First-principles data

With PET-OMat-S (machine-learned potential), we obtain for AlGaO₃ (space group R3̄, #148) a volume of 9.4 Å^3/atom.
With WC, we obtain for wurtzite MgO (space group P6₃mc, #186) (remark: doubtful: it includes the strain energy of another functional's geometry) a relative energy E_rel (reference: R3̄m structure) of 54.86 meV per atom.
With r2SCAN, we obtain for ordered Ga₀.₂₅Al₀.₇₅N (space group P3m1, #156) (-0.8% axial strain in the [0001] direction) a strain-induced change in total energy of 0.810 meV per atom and a stress along the uniaxial loading direction (positive for tension) of -2.883 GPa.
Calculations on BaKNbO₆Sn (space group F4̄3m, #216) with r2SCAN yield a calculated electronic band gap of 3.83 eV.
With AM05, we obtain for CuGaBTe4 (space group I-4) (remark: without LO-TO splitting) a highest optical phonon frequency at Γ of 550 cm⁻¹.
With optB88-vdW, we obtain for MoTi (space group Cmmm, #65) an average DOS within approximately ±0.2 eV of the Fermi level of 1.186 states/eV per atom and a mean carrier speed at the Fermi energy of 4.468 10⁵ m/s.
With PBEsol, we obtain for anti-K2NiF4-type OSb₂Sr₄ an a-axis length of 4.937 angstrom, a c of 17.12 angstrom, a mass per unit volume of 4.855 g/cm³ and a mean distance to the closest neighbouring atom of 2.828 angstrom.
Calculations on CCrNTi (space group Pm, #6) with r2SCAN yield an a-axis length of 5.131 angstrom, a cell length b of 3.020 angstrom, a c of 5.171 angstrom, a mass per unit volume of 5.551 g/cm³, a mean distance to the closest neighbouring atom of 2.096 angstrom and a β angle of the conventional unit cell of 110.0 °.
Calculations on ordered Ge₀.₇₅Si₀.₂₅ (space group P4̄m2, #115) (+2% axial strain in the [001] direction) with r2SCAN yield a volume of 22.4 Å^3/atom.
Calculations on gray tin (Sn) with GFN1-xTB (tight binding) yield a Vickers hardness HV from an empirical formula of 2.640 GPa, an isotropic aggregate VP of 3.783 km s⁻¹, a transverse sound velocity vt of the polycrystalline aggregate of 1.747 km s⁻¹ and a θD from the mean sound velocity of 180.1 K. In experiments on it, the Debye temperature is 210 K (gray). In experiments on Sn (I41/amd), the Knoop hardness is 7.2 kgf/mm², or 0.0706 GPa (polycrystal, 25 g load), the longitudinal speed of sound is 3.32 km/s (298 K) and the transverse speed of sound is 1670 m/s, or 1.67 km/s (298 K, rolled).
Calculations on Li₂MgPb (space group Fm3̄m, #225) with PBE yield an average DOS within approximately ±0.2 eV of the Fermi level of 0.263 states/eV per atom, a mean carrier speed at the Fermi energy of 8.427 10⁵ m/s, a directionally averaged bare plasma frequency of 5.048 eV and a ρ × λ (directional average) of 17.56 10⁻¹⁶ Ω m².
With PBE+D3(BJ), we obtain for As₂Te₃ (space group C2/m, #12) a minimum first-shell distance around Te of 2.685 angstrom and a longest center-to-vertex distance in the Te coordination polyhedron of 3.126 angstrom.
With SCAN, we obtain for TaNbP2 (space group Pmm2) a calculated electronic band gap of 0.00 eV.
With PBE, we obtain for Mg3ZnO4 (space group P-3m1) (P-3m1 order with 50% unlike pairs) a total-energy difference E − E(ordered P6̄m2) of -0.229 meV per atom.
Calculations on Fe₃Se₄ (space group C2/m, #12) (spin polarization neglected) with PBE yield an average DOS within approximately ±0.4 eV of the Fermi level of 0.909 states/eV per atom.
Calculations on a 2D sheet of MoSe₂ (uniaxial strain of +2.4% in the sheet plane, transverse to the shortest primitive vector, no Poisson relaxation) with PBEsol yield a mean distance to the closest neighbouring atom of 2.518 angstrom, a thickness t measured between outermost atomic centres of 3.300 angstrom, a minimum first-shell distance around Mo of 2.518 angstrom and a longest center-to-vertex distance in the Mo coordination polyhedron of 2.534 angstrom.
With PBEsol, we obtain for Al₆MoO₁₂ (space group R3̄, #148) (remark: doubtful) a directional harmonic mean hole mass ⟨1/mh*⟩⁻¹ of 0.989 m0.
Calculations on MgCu2-type SrAl2 (space group Fd-3m) with PBEsol yield a lowest zone-center optical phonon frequency (negative if imaginary) of 130.1 cm⁻¹.
With rVV10, we obtain for Mo₃PtTe₈ (space group Pmm2, #25) (ε_biax = -0.75% in the (010) plane) an a-axis length of 3.584 angstrom, a cell length b of 14.22 angstrom, a c of 6.277 angstrom, a mass per unit volume of 7.806 g/cm³, a mean distance to the closest neighbouring atom of 2.766 angstrom and a minimum first-shell distance around Mo of 2.759 angstrom.
With rev-vdW-DF2, we obtain for CdCu₂O₆Sn₃ (space group P4mm, #99) a volume of 15.1 Å^3/atom.
With PET-OMat-S (machine-learned potential), we obtain for LiTe₂Y (space group R3̄m, #166) a ΔEf of -1.32 eV atom⁻¹.
With PBEsol, we obtain for AsNa₃S₃ (space group R3c, #161) a volume of 21.5 Å^3/atom. Experiment gives AsNa3S3 (P213) a volume of 22.45 Å³/atom (diffraction).
Calculations on Al₂HfO₆Sn (space group P4/mmm, #123) with PET-OMAD-S (machine-learned potential) yield a volume of 10.0 Å^3/atom.
Calculations on a sheet of InS (-1.5% biaxial strain in its plane) with PBEsol yield a calculated Eg^dir of 2.278 eV.